1. Cu₂BeSiSe₄ (I4̄): HSE theoretical band gap 2.44 eV
2. YTa₂O₅N (Pnma), ion: Cu, by: interstitial, directions: 1: a search for hops corrected in HSE06 (with a learned potential, which alone relaxed some or all structures) HSE06 migration barrier of interstitial Cu along the lowest-energy path 1.89 eV
3. CaGa₂O₄ (calcium gallate) (Pna2₁): HSE theoretical smallest direct band-gap energy Eg,dir 4.87 eV, theoretical SOC-corrected band gap 4.86 eV
4. MgBeSe2 (Pna21): r²SCAN+rVV10 mean atomic volume 21.2 Å³/atom
5. NaSr₈Cu₃(AsO₄)₇(SO₄) (P1): r²SCAN+U formation energy -2.19 eV/atom
6. BeGa₂SnAs₄ (I4̄2m): r²SCAN bulk modulus B 70 GPa
7. Y3PON4 (I4/mcm): HSE theoretical band gap 2.69 eV
8. BaFeN₂ (Cmce), Heᵢ: r²SCAN E_bind (single He interstitial) -1.10 eV, relaxation volume Ω_rel of an interstitial helium atom 5.8 Å³, change in total magnetization of the cell upon insertion of one He atom 0.00 μB
9. Tl₂ZnSnS₄ (I4̄2m): G₀W₀@r²SCAN (with r²SCAN's spin-orbit coupling added) theoretical minimum direct band gap (G0W0+SOC) 1.56 eV, theoretical difference between the direct and fundamental band gaps (G0W0+SOC) 0.00 eV
10. CaYO₂ (P4/nmm): r²SCAN bulk modulus B 139 GPa
11. Na₂Ba₄Ca₃MgB₆N₁₂ (Cm): HSE theoretical band gap 3.48 eV
12. D022 HfGa3 (I4/mmm): r²SCAN formation energy -0.41 eV/atom; vs measured: formation enthalpy -169 kJ/mol (give or take 0.028, by direct synthesis calorimetry)
13. Ba₃ThB₂₄ (Im3̄m): r²SCAN mean atomic volume 10.7 Å³/atom
14. Sr₃Bi₂O (Pbam): r²SCAN volumetric mass density 6.22 g/cm³, signed distance to the hull of all other phases (positive above) 67 meV atom⁻¹, cohesive energy 3.73 eV/atom, electronic density of states at the Fermi level N(EF) 0.06 per eV per atom
15. Lu₂TaS₆ (P3̄1m), (112̄3) facet: r²SCAN+D4 electron work function 6.28 eV
16. TiWN2 (Pnma): r²SCAN formation energy -1.11 eV/atom
17. BiRhSe (P2₁3): r²SCAN+rVV10 mean atomic volume 21.0 Å³/atom
18. Sc4Ta4SiC6 (P2/m): r²SCAN formation energy -0.73 eV/atom
19. Bi7Ni3GaSiO24 (P2/c): r²SCAN+U volumetric mass density 8.14 g/cm³, signed distance to the hull of all other phases (positive above) 78 meV atom⁻¹, electronic density of states at the Fermi level N(EF) 0.03 per eV per atom
20. LaMoSbO₆ (P2₁/m): r²SCAN formation energy -2.44 eV/atom
21. CaSc8SiS10 (P-1): r²SCAN total magnetic moment per atom 0.00 Bohr magnetons per atom
22. Mg2PN3 (Cc): r²SCAN volumetric mass density 3.09 g/cm³, signed distance to the hull of all other phases (positive above) 85 meV atom⁻¹, cohesive energy 4.57 eV/atom
23. Pb3Y4F18 (P-421c): r²SCAN volumetric mass density 6.41 g/cm³, signed distance to the hull of all other phases (positive above) 83 meV atom⁻¹, cohesive energy 5.36 eV/atom
24. Cs₃Ga₇Si₆Sb₄ (F4̄3m), (311) facet: r²SCAN+rVV10 (remark: may be polar) E_surf 0.70 J/m^2
25. IrIn₁₅Sb₁₆ (I4̄m2): RPBE (remark: relaxed again to a volume 9% larger than its try's) RPBE adsorption energy of C 2.60 eV
26. La₄FeIr₅ (Pbam): r²SCAN volumetric mass density 12.02 g/cm³, signed distance to the hull of all other phases (positive above) 38 meV atom⁻¹, cohesive energy 6.28 eV/atom, electronic density of states at the Fermi level N(EF) 0.60 per eV per atom
27. CaNi₉Al₉ (R3m): r²SCAN formation energy -0.60 eV/atom
28. Li2NiMn3O8 (P4332), (210) surface: r²SCAN E_surf 1.63 J/m^2
29. BaIrSi (P4/nmm): GGA-PBEsol mean atomic volume 26.8 Å³/atom
30. Mn₂ZnC (P6₃/mmc), elements: metals: r²SCAN ΔE for the lowest-energy site swap of two unlike atoms 1.98 eV
31. LuScAl₂O₆ (Pmn2₁): HSE electronic part of the relative permittivity (εel) 3.79, min. optical phonon freq. (Γ point) 110 cm⁻¹, highest Γ-point phonon frequency including LO–TO splitting 792 cm⁻¹
32. ordered K₀.₅Na₂.₅As (Immm): HSE theoretical band gap 0.31 eV